Q: What does r2SCAN give for γ-MoNa2O4?
A: The cell volume per atom is 14.9 A^3/atom.
In experiments on MoNa2O4 (Fd-3m), the volume is 13.50 Å³/atom (298 K, diffraction).

Q: What does r2SCAN give for CFPa [P6_3mc]?
A: The cell volume per atom is 14.8 A^3/atom.

Q: What does r2SCAN give for BrClNb [F-43m]?
A: The cell volume per atom is 22.2 A^3/atom.

Task: estimate the r²SCAN+rVV10 result for YMgI5 [P2/m].
Answer: cell volume per atom 39.5 A^3/atom

Q: What does r2SCAN give for Nb4Si3V [P-31m]?
A: The cell volume per atom is 15.4 A^3/atom.

Task: estimate the r2SCAN result for KCuSe [P63/mmc].
Answer: cell volume per atom 24.1 A^3/atom
As measured, it has a volume of 24.06 Å³/atom (diffraction).

Q: What does r2SCAN give for B6Mg4O13 [I-43m]?
A: The cell volume per atom is 9.1 A^3/atom.

Task: estimate the r2SCAN result for LuPtY2 [P2_1/c].
Answer: cell volume per atom 27.1 A^3/atom

Q: What does r2SCAN give for Be2LaNi2 [I4/mmm]?
A: The cell volume per atom is 14.5 A^3/atom.

Task: estimate the r²SCAN+rVV10 result for F6PbSnSr [P-1].
Answer: cell volume per atom 17.0 A^3/atom

Task: estimate the rev-vdW-DF2 result for BaITe [C2/m].
Answer: cell volume per atom 39.3 A^3/atom

Task: estimate the PBE result for AuBa [I4_1/amd].
Answer: cell volume per atom 34.4 A^3/atom
Experimentally, AuBa (Pnma) has a volume of 32.83 Å³/atom (diffraction).

Q: What does r2SCAN give for YTaC2 [Pmmn]?
A: The cell volume per atom is 14.8 A^3/atom.

Task: estimate the r2SCAN result for Cs2O3Zr [Cmcm].
Answer: cell volume per atom 21.8 A^3/atom

Q: What does r2SCAN give for B4ThV [Cmmm]?
A: The cell volume per atom is 11.0 A^3/atom.

Q: What does r²SCAN+rVV10 give for Te2Th [Immm] (without spin polarization)?
A: The cell volume per atom is 32.0 A^3/atom.